DFT results

We ran WC on the (001) surface of diamond cubic Si (space group Fd-3m) (8.2 Å film, hydrogen-capped) and found that its electron affinity is 3.73 eV.
When a neutral Os vacancy in filled skutterudite LaOs4As12 (cell size N_atoms = 34) is calculated with optB88-vdW, the density of states within about 0.4 eV of the Fermi level is 0.218 states/eV per atom.
We ran r²SCAN on a neutral F vacancy in cubic RbCdF3 (cell size N_atoms = 40) (remark: doubtful) and found that its net spin moment of the cell is 1 μB.
When rock-salt LiCl is calculated with GGA-PBEsol, the longitudinal speed of sound in a polycrystal is 5.546 km/s, the transverse speed of sound in a polycrystal is 3.307 km/s and the elastic Debye temperature is 430.5 K. Experiment gives it a longitudinal speed of sound of 5.26 km/s (NaCl structure, polycrystal, derived from elastic constants and density, VRH average), a transverse speed of sound of 3.06 km/s (at 298 K) and a Debye temperature of 429 K (rocksalt, calorimetric, low-temperature limit).